tetragonal C2CoMg2Ni5 [I4/mmm, no. 139] by DFT (PBEsol) => density of states within about 0.4 eV of the Fermi level 0.685 states/eV per atom, spin polarisation near the Fermi level 1.23 %, shear modulus (Hill average) 72.90 GPa, Young's modulus (Hill average) 194.4 GPa, highest zone-centre vibration of the computed cell 759.1 cm⁻¹, largest spin moment on one atom 0.565 μB
CsBiS2 [R3m] by DFT (PBEsol) (remark: doubtful) => mean electronic relative permittivity 7.899, long-wavelength refractive index (mean over directions) 2.811
orthorhombic Si4TaTi3 [Pmm2, no. 25] by hybrid DFT (HSE06) => density of states within about 0.2 eV of the Fermi level 0.348 states/eV per atom
orthorhombic AgAl7 [Cmmm, no. 65] by r2SCAN+D3(BJ)+SOC => volume 15.9 Å³/atom
Cd4HgTe5 [I-4m2] by DFT (r2SCAN) => energy of formation -0.49 eV/atom
Cd5ZnSeS3Te2 [Cm], -1% biaxial strain in the (010) plane by r2SCAN+D4 => volume 27.4 Å³/atom
Ba2AlO3Br [P4/nmm] by GAM (remark: doubtful: it includes the strain energy of another functional's geometry) => energy of formation -2.24 eV/atom
orthorhombic CuLaO3 [Ama2, no. 40] by DFT (PBEsol) => lowest optical phonon at the zone centre (negative if imaginary) 108.8 cm⁻¹
tetragonal ordered BeMgSe0.5Te1.5 [P-4m2, no. 115] by vdW-DF3-opt1 (remark: doubtful) => hole mass (harmonic mean over directions) 0.410 m_e
scheelite-type CaO4W by DFT (PBEsol) => volume 12.8 Å³/atom; vs experiment: volume = 13.02 Å³/atom (298 K, diffraction)
Ti2Te [P63/mmc], on the lattice of Pt2Te by DFT (PBEsol) => lowest optical phonon at the zone centre (negative if imaginary) -68.97 cm⁻¹
ZrSn3S8 [R-3m] by r2SCAN+D3(BJ) => mean electron mass 0.44 m_e